Crystal & Symmetry & System & expt. & Method & Remark & Result \\
\hline
Sn$_4$S$_7$O & R3m, No. 160 & - & - & HSE06 hybrid DFT & - & computed band gap E$_g$ 1.91 eV \\
Ir3S8 & R-3 & - & - & DFT-LDA & - & N(E) within ~0.4 eV of E$_F$ 0.268 states/eV per atom \\
(010)-oriented PtNa$_2$S$_2$ surface & Immm, No. 71 & 9.9 Å slab & - & HSEsol & - & computed direct band gap 1.396 eV \\
Nb3Si2 & P4/mbm & Bi substituting for Si, 1 in 12 & - & r2SCAN+SOC & - & N(E) within ~0.4 eV of E$_F$ 0.556 states/eV per atom \\
GaIn$_6$As$_7$ & Cm, No. 8 & tin-on-indium substitution (site 6 of 6), site fraction 1/18 & - & HSE06 hybrid DFT & - & computed occupied-unoccupied gap 0.000 eV \\
Bi$_2$STeI$_2$ & Pm, No. 6 & freestanding sheet, 2L & - & HSE06+D3 & - & nearest-neighbor distance averaged over all atoms 2.923 angstrom; thickness d from the bottommost to the topmost atom 10.94 angstrom; average layer-to-layer distance 7.081 angstrom \\
Fe$_2$CuAgO$_4$ & P$\bar{6}$m2, No. 187 & neutral silver antisite on the iron site, 32-atom simulation cell, with respect to the elemental phases & - & DFT (PBEsol) & doubtful: it relaxed to a cell whose proportions differ from the given one's by over 8% & E$_{form}$ 4.59 eV \\
AgCu2 & P-3m1 & - & - & SG4 & - & N(E) within ~0.4 eV of E$_F$ 0.298 states/eV per atom \\
Hf2ZrC2N & P3m1 & Nb substituting for Hf (next to 3 C and 3 N), 1 in 8 & - & r2SCAN+SOC & - & N(E) within ~0.4 eV of E$_F$ 0.198 states/eV per atom \\
Mg9LaY2 & R-3m & K substituting for La, 1 in 4 & - & mBEEF & - & N(E) within ~0.4 eV of E$_F$ 0.780 states/eV per atom \\
MoNi9Al2 & P4/mmm & Zn substituting for Ni (site 3 of 4), 1 in 36 & - & r2SCAN meta-GGA & doubtful: the average over energy may be far from the value at the Fermi level itself, and can even change the other way & N(E) within ~0.4 eV of E$_F$ 0.622 states/eV per atom \\
GaBiO$_3$ & P2$_1$/c, No. 14 & - & - & HSE06 hybrid DFT & - & volume 14.7 Å³ per atom \\
Au$_3$PdV$_4$Ti$_8$ & Cm, No. 8 & - & - & PET-OMAD-S (machine-learned potential) & - & E$_{form}$ -0.30 eV atom⁻¹ \\
Cd$_6$STe$_5$ & C222, No. 21 & - & - & r2SCAN meta-GGA & - & lattice parameter a 6.449 angstrom; unit cell dimension b 19.29 angstrom; cell length c 6.446 angstrom \\
AlPdAg$_7$ & Imm2, No. 44 & - & - & MACE-MPA-0 (machine-learned potential) & - & E$_{form}$ -0.08 eV atom⁻¹ \\
AlCu$_6$Mg & P$\bar{6}$m2, No. 187 & neutral magnesium antisite on the copper site (site 2 of 2), 24-atom simulation cell, with respect to the elemental phases & - & AM05 & doubtful: it includes the strain energy of another functional's geometry & E$_{form}$ 0.56 eV \\
Ni$_4$Sr$_3$Sb$_4$ & I$\bar{4}$2m, No. 121 & neutral nickel antisite on the antimony site, 33-atom simulation cell, with respect to the elemental phases & - & r2SCAN meta-GGA & - & E$_{form}$ 2.26 eV \\
(001)-oriented ordered Sn$_{0.5}$Ge$_{0.5}$O$_2$ surface & C2/m, No. 12 & 14.8 Å slab & - & rigid-ion Morse (force field) & - & surface formation energy 1.04 J/m2 \\
Ta3Sn & Pm-3n & Co substituting for Sn, 25% Co & - & WC & - & N(E) within ~0.4 eV of E$_F$ 1.169 states/eV per atom \\
HgRb$_6$S$_4$ & P6$_3$mc, No. 186 & gold-on-mercury substitution, site fraction 1/4 & - & r2SCAN meta-GGA & - & total magnetic moment per cell 1 Bohr magnetons; largest local spin magnetic moment μ$_{spin}$ 0.263 Bohr magnetons \\
Ti2Sn2SSe7 & P1 & neutral Se vacancy (site 2 of 5), 36-atom cell, from the pure elements & - & DFT-LDA & doubtful: it includes the strain energy of another functional's geometry & E$_{form}$ 0.05 eV \\
ZnAu$_2$MgBa & - & slab cut parallel to the (100) plane, thickness t ≈ 9 Å & - & HISS & - & work function Φ 3.37 eV \\
AlGaNAs & Pmn2$_1$, No. 31 & tin-on-aluminum substitution, site fraction 1/8 & - & r2SCAN meta-GGA & - & lattice parameter a 3.560 angstrom; unit cell dimension b 7.286 angstrom; cell length c 4.969 angstrom; average distance from the dopant site to its 3 nearest neighbors 2.369 angstrom; ΔV/V (per-atom volumes) 3.211 % \\
ordered Ba$_{0.25}$Ca$_{0.75}$Se & P6$_3$/mmc, No. 194 & - & - & MS0 & - & computed largest eigenvalue gap in the neighborhood of the Fermi level 2.472 eV; computed occupied-unoccupied gap 2.472 eV \\
(001)-oriented SiN$_2$ surface & Pa$\bar{3}$, No. 205 & 11.1 Å slab & - & DFT (PBEsol) & - & computed band gap E$_g$ 3.29 eV \\
Ca$_3$PBrCl$_2$ & P4/mmm, No. 123 & - & - & HSE06 hybrid DFT & - & volume 27.4 Å³ per atom \\
AuTeSe & P2/c, No. 13 & - & - & r2SCAN+SOC & - & N(E) within ~0.4 eV of E$_F$ 0.305 states/eV per atom \\
thortveitite-type Sc$_2$Ge$_2$O$_7$ & - & chromium-on-germanium substitution, site fraction 1/6 & - & DD-RSH-CAM & - & computed largest eigenvalue gap in the neighborhood of the Fermi level 6.761 eV; computed occupied-unoccupied gap 6.761 eV; total magnetic moment per cell 2 Bohr magnetons; largest local spin magnetic moment μ$_{spin}$ 1.775 Bohr magnetons \\
ordered MoTe$_{0.25}$Se$_{0.5}$S$_{1.25}$ & - & freestanding sheet & - & PET-OMat-S (machine-learned potential) & - & mixing energy relative to isostructural Mo$_2$SeS$_3$ and Mo$_2$Te$_3$Se sheets -5.700 meV/atom \\
(101)-oriented LaOBr surface & P4/nmm, No. 129 & 14.3 Å slab & bulk LaOBr (P4/nmm): band gap = 5.35 eV (powder, diffuse reflectance) & HSEsol & - & computed direct band gap 4.099 eV \\
(11$\bar{2}$0)-oriented Zn$_2$Ba$_2$O$_2$SeTe surface & P3m1, No. 156 & 10.5 Å slab & - & DFT (PBEsol) & - & E$_{vac}$ − E$_{VBM}$ 4.20 eV \\
(001)-oriented CuAg$_4$ surface & P4/nmm, No. 129 & 19.1 Å slab & - & AM05 & - & work function Φ 4.09 eV \\